Calculated properties

| Compound | Functional | Remark | Index of refraction | n_max − n_min | lab value |
|---|---|---|---|---|---|
| CsCl-type TlCl | BLYP | of the electrons alone, at long wavelengths | 2.13 | 0.000 | refractive index 2.247 (at 589 nm) |